* CaSnO3 (Cmcm), +2% uniaxial strain along [100], other dimensions held: PBEsol total (electronic + ionic) dielectric constant 14 [lab value: unstrained CaSnO3 (perovskite, Pnma): static permittivity 14 (ceramic, 293 K, at 1 MHz)]
* Ba1 F1 Se2 Y1 (P4/mmm), -1% (001) biaxial strain: r2SCAN total (electronic + ionic) dielectric constant 25
* ordered NaIn0.5Ga0.5Se2 (I-4): r2SCAN total (electronic + ionic) dielectric constant 8
* ordered In0.5Al0.5P (P-4m2): PBEsol total (electronic + ionic) dielectric constant 12
* Ga1 Li1 Pd1 Zr1 (F-43m): PBEsol (remark: doubtful) total (electronic + ionic) dielectric constant 27
* As1 N6 Sb1 (R3): PBEsol (remark: doubtful) total (electronic + ionic) dielectric constant 16
* FrKCl2 (R-3m): PBEsol total (electronic + ionic) dielectric constant 6
* zinc-blende BeO, (001) plane strained biaxially by +3%, remaining dimensions unchanged: PBEsol total (electronic + ionic) dielectric constant 8 [lab value: unstrained BeO (P63mc): static permittivity 6.9 (ceramic, 97% BeO)]
* rock-salt MgSe (Fm-3m): PBEsol total (electronic + ionic) dielectric constant 17
* Br2 Cl1 In1 Tl1 (P1): PBEsol total (electronic + ionic) dielectric constant 15
* As1 Ca1 K1 (P4/nmm): r2SCAN total (electronic + ionic) dielectric constant 14
* Ga1 Mg2 N4 P1 (Pmn21): r2SCAN+D3(BJ) total (electronic + ionic) dielectric constant 9
* Ba2 Ca1 F6 (Immm): PBEsol total (electronic + ionic) dielectric constant 10
* ZnGa6SiN8 (P-42m): PBEsol total (electronic + ionic) dielectric constant 11
* K2CaGeO4 (I-4): PBEsol total (electronic + ionic) dielectric constant 12
* Ga4Se2TeS3 (P1): PBEsol (remark: doubtful) total (electronic + ionic) dielectric constant 12
* Ge2 In1 Nb1 O8 (I-4m2): PBEsol total (electronic + ionic) dielectric constant 17
* Al1 Sb1: r2SCAN total (electronic + ionic) dielectric constant 12 [lab value: static permittivity 12.04]
* tetragonal YNbO4 (I41/a), +1.5% strain along [001], no Poisson relaxation: r2SCAN total (electronic + ionic) dielectric constant 18
* Cs2SeI4 (I4/mmm), -1.2% biaxial strain in the (001) plane: r2SCAN total (electronic + ionic) dielectric constant 7
* PbCd5Se6 (R3): PBEsol (remark: doubtful) total (electronic + ionic) dielectric constant 12
* alpha-PbO2-type GeO2 (Pbcn), +1.5% [010]/[100] shear strain: r2SCAN total (electronic + ionic) dielectric constant 13 [lab value: unstrained GeO2 (P42/mnm): static permittivity 14.5 (single crystal, in the basal plane, infrared reflectance)]
* ordered Mg0.5Cd0.5Te0.5S0.5 (Cm): r2SCAN total (electronic + ionic) dielectric constant 9
* Mg2 O4 Si1 (Cmc21), at 20 GPa: r2SCAN total (electronic + ionic) dielectric constant 11 [lab value: Mg2 O4 Si1 (forsterite, Pnma) at ambient pressure: static permittivity 6.2 (at 1 MHz)]